First-principles data

Task: estimate the DFT-HSE06 result for orthorhombic Ba$_2$SiO$_4$ [Pnma].
Answer: formation energy -3.09 eV per atom
Experiment gives it a formation enthalpy of -2287.8 kJ/mol (298 K).

Task: estimate the DFT-HSE06 result for Heusler Ni$_2$VGa.
Answer: magnetic moment 0.99 μB per atom

Q: What does r2SCAN0 give for KZn₄B₃O₉ [No. 13]?
A: The calculated band gap is 5.84 eV.

Q: What does rev-vdW-DF2 give for orthorhombic Fe$_3$Al$_2$Si$_4$ [Cmcm]?
A: The formation energy is -0.43 eV per atom.

Task: estimate the r2SCAN+U, with HSE06's ε∞ result for perovskite RbMnF$_3$.
Answer: static dielectric constant 7.9
In experiments on it, the static permittivity is 8 (298 K, approximate, 100 Hz to 10 MHz, bridge method).

Task: estimate the rev-vdW-DF2 result for AlB2-type CrB2 [P6/mmm].
Answer: isotropic shear modulus 191 GPa, isotropic Young's modulus 462 GPa, isotropic Poisson's ratio 0.207, elastic constant C11 614 GPa, elastic constant C12 142 GPa and elastic constant C13 111 GPa
When CrB2 (P6/mmm) is measured, the shear modulus is 175 GPa (single crystal, 300 K, rectangular parallelepiped resonance), the Young's modulus is 540 GPa, the Poisson's ratio is 0.206 (single crystal, 300 K, rectangular parallelepiped resonance), the C11 is 583.7 GPa (single crystal, 300 K, rectangular parallelepiped resonance), the C12 is 117.3 GPa (single crystal, 300 K, rectangular parallelepiped resonance) and the C13 is 119.7 GPa (single crystal, 300 K, rectangular parallelepiped resonance).

Task: estimate the DFT-r2SCAN result for rhombohedral CrBr$_3$.
Answer: volume 28.2 Å³ per atom
Experimentally, it has a volume of 25.74 Å³/atom (diffraction).

Task: estimate the rVV10 result for cubic Bi$_{12}$SiO$_{20}$ [I23].
Answer: calculated least direct gap 2.53 eV

Task: estimate the vdW-DF2 result for tolbachite (CuCl$_2$).
Answer: spin moment of Cu 0.47 μB
As measured, it has an ordered moment of 0.5 μB (for Cu, at 2 K, by neutron diffraction, on a powder).

Task: estimate the BEEF-vdW result for Li2MoO4 [R-3].
Answer: formation energy -2.25 eV per atom
Experimentally, it has a formation enthalpy of -363.36 kcal/mol (298 K).

Q: What does PBE0 give for fergusonite LaNbO$_4$?
A: The formation energy is -3.30 eV per atom.

Q: What does r2SCAN+rVV10 with independent particles and G0W0's gap, where absorption reaches 1 per μm give for chalcopyrite ZnSnAs2 [I-42d] (on the r2SCAN+rVV10 structure)?
A: The calculated optical gap is 0.75 eV.
Experiment gives it a band gap of 0.73 eV (chalcopyrite, at Γ).

Q: What does AM05 give for diamond-cubic Ge (remark: without LO-TO splitting)?
A: The highest zone-center phonon is 286 cm⁻¹.
In experiments on it, the highest zone-centre phonon is 300.7 cm⁻¹ (diamond, single crystal, 298 K, Raman scattering).

Task: estimate the HSEsol result for hexagonal Pd2Ge [P-62m].
Answer: lattice constant a 6.634 Å and lattice constant c 3.419 Å
In the lab, it shows a = 6.712, c = 3.408 Å (Fe2P type).

Q: What does B3LYP give for Cu2CoSnS4 [I-42m] (remark: without LO-TO splitting)?
A: The highest zone-center phonon is 332 cm⁻¹.

Task: estimate the r2SCAN+rVV10 result for Li2GeO3 [Cmc21].
Answer: elastic constant C33 143 GPa, elastic constant C44 56.0 GPa and elastic constant C66 37.8 GPa